Calculated properties

| formula | symmetry | case | theory | V/N [Å³ per atom] | experiment |
|---|---|---|---|---|---|
| tetragonal AgO | P4_2/mmc, tetragonal | spin-restricted | DFT (r2SCAN) | 14 | AgO (C2/c): volume 13.31 Å³/atom (diffraction) |
| MgCdSn2O6 | R3 | - | hybrid DFT (HSE06) | 12 | - |
| triclinic Na3Sc(BO3)2 | P-1, triclinic | - | DFT (r2SCAN) | 11 | Na3Sc(BO3)2 (P21/c): volume 11.13 Å³/atom (153 K, diffraction) |
| Rh3Pb2S2 | R-3m | - | DFT (r2SCAN) | 19 | - |
| tetragonal ZrP2S6 | P4_2/m, tetragonal | - | r2SCAN+rVV10 | 24 | - |
| orthorhombic LiMg2In3 | Pmma, orthorhombic | - | DFT (r2SCAN) | 22 | - |
| DyIr2Ga3 | P6/mmm | - | DFT-PBEsol | 17 | - |
| tetragonal KAgTe2 | P4/mbm, tetragonal | - | DFT (r2SCAN) | 34 | - |
| monoclinic Hg2InSe3I | P2_1, monoclinic | - | DFT (r2SCAN) | 32 | - |
| tetragonal Cu2GeSe4 | I-42m, tetragonal | - | DFT (r2SCAN) | 23 | - |
| KRh2Ge2 | I4/mmm | - | DFT-PBEsol | 19 | - |
| monoclinic BaZn2Cl6 | P2, monoclinic | - | r2SCAN+rVV10 | 27 | - |